calcite-type NNaO3 by r2SCAN (remark: doubtful: it includes the strain energy of another functional's geometry) -> formation energy from the elements -1.02 eV atom⁻¹ [experiment: formation enthalpy = -466.68 kJ/mol (298 K)]
cubic Re3Ga intermetallic (space group Pm-3n) by PBE -> average volume per atom 14.9 Å3/atom
α-cristobalite O2Si (space group P41212) by LAK -> average volume per atom 13.9 Å3/atom [experiment: volume = 14.36 Å³/atom (301 K, diffraction)]
Ca3BN3 (space group P4/mmm) by PBEsol -> lowest zone-centre optic mode frequency (negative when imaginary) 107.0 1/cm
cubic Li2CuSn intermetallic (space group F-43m) by PBEsol -> a 6.210 Å, density ρ 5.439 g cm⁻³, ⟨dNN⟩ 2.689 Å [experiment: a = 6.279 Å (powder X-ray diffraction)]
zinc-blende ZnSe (space group F-43m), -2% uniaxial strain along [111] by PBEsol -> theoretical direct gap Eg,dir 1.175 eV [experiment: unstrained ZnSe (F-43m): band gap = 2.69 eV]
TiSiC2 (space group P3m1), +2% uniaxial strain along [1-100] by r2SCAN -> a 3.283 Å, unit-cell edge length c 5.094 Å, density ρ 3.531 g cm⁻³, ⟨dNN⟩ 1.917 Å, shortest Ti–neighbor distance in the first coordination shell 1.975 Å, maximum first-shell bond length around titanium 2.117 Å
rhombohedral CHf2N (space group R-3m) by r2SCAN -> density of states N(E) averaged over approximately EF ± 0.2 eV 0.214 states/eV per atom, mean carrier speed at the Fermi energy 9.508 10⁵ m/s, unscreened plasma energy averaged over polarisation directions 7.033 eV, unscreened plasma energy in the basal plane 7.131 eV, ωp ∥ c 6.833 eV, orientation-averaged ρλ product 10.30 10⁻¹⁶ Ω m²
tetragonal calcium magnesium sulfide CaMgS2 (space group P4/mmm) by r2SCAN (remark: doubtful: it includes the strain energy of another functional's geometry) -> mixing enthalpy with respect to Fm-3m CaS and Fm-3m MgS 81.53 meV/atom
2H-CSi (space group P63mc) by PET-MAD-S 1.6 (machine-learned potential) -> orientation-averaged phonon thermal conductivity at room temperature 465.1 W m-1 K-1, κL perpendicular to c at room temperature 488.3 W m-1 K-1, lattice thermal conductivity κL along c at room temperature 418.9 W m-1 K-1, average lattice thermal conductivity of the isotopically pure crystal at room temperature 511.1 W m-1 K-1 [experiment: CSi (4H, P63mc): thermal conductivity = 345 W/(m K) (single crystal, along c, 300 K, semi-insulating); CSi (6H, P63mc): thermal conductivity = 4.9 W/(cm K) (in the basal plane, 298 K); CSi (phase not stated): thermal conductivity = 5 W/(cm K) (approximate)]
B2 RuTi (space group Pm-3m) by revPBE -> theoretical bandgap energy 0.00 eV [experiment: band gap = 0 eV (B2, a metal, no gap)]
orthorhombic CaCl2 (space group Pnnm) by PBEsol -> Debye temperature ΘD from the average sound velocity 256.0 K
rhombohedral GeMgO3 (space group R-3c) by PBEsol+D3(BJ) -> theoretical direct gap Eg,dir 2.253 eV [experiment: GeMgO3 (Pbca): optical gap = 5.68 eV (polycrystal, 295 K, diffuse reflectance)]
D022 Al3Ti (space group I4/mmm), uniaxial strain ε = -2% along [110] by PBEsol -> mean transverse normal strain 0.213 %
tetragonal RhCuAl4 intermetallic (space group I422) by PBEsol -> average volume per atom 14.9 Å3/atom
Si3GeO8 (space group Immm) by PBEsol -> density ρ 4.779 g cm⁻³, ⟨dNN⟩ 1.779 Å, a 5.465 Å, b lattice parameter 5.995 Å, unit-cell edge length c 6.043 Å, mean separation ⟨d⟩ between germanium and its 6 closest neighbors 1.867 Å